{"formula": "Mg₃Cr₂O₇", "sg": "Cmc2₁", "xc": "r²SCAN+U with independent particles and r²SCAN+U's gap", "difference in optical absorption threshold between polarizations [eV]": 0.02, "ε∞ (IPA)": 7.21, "absorption coefficient at 589 nm [per μm]": 21.86}
{"formula": "PbCuAsO₄", "sg": "P1̄", "xc": "r²SCANh", "computed minimum direct band gap [eV]": 3.14, "computed energy gap including spin-orbit interaction [eV]": 2.87, "crystallographic density Dx [g/cm^3]": 6.30, "E_compound − E_competing phases [meV per atom]": 4}
{"formula": "Lu2Se", "sg": "P63/mmc", "xc": "r²SCAN", "largest atom-resolved magnetic moment [Bohr magnetons]": 0.20, "Js [T]": 0.19, "magnitude of the spin polarization at the Fermi level [%]": 53, "magnetic energy difference ΔE = E_other − EFM (lowest-energy other order) [meV per magnetic atom]": 6}
{"formula": "ZnIn2Te4", "sg": "I-4", "lab value": "highest zone-centre phonon = 171 cm⁻¹ (far-infrared reflectivity)", "xc": "r²SCAN", "remark": "without LO-TO splitting", "highest phonon wavenumber at q = 0 (without LO–TO splitting) [cm-1]": 177}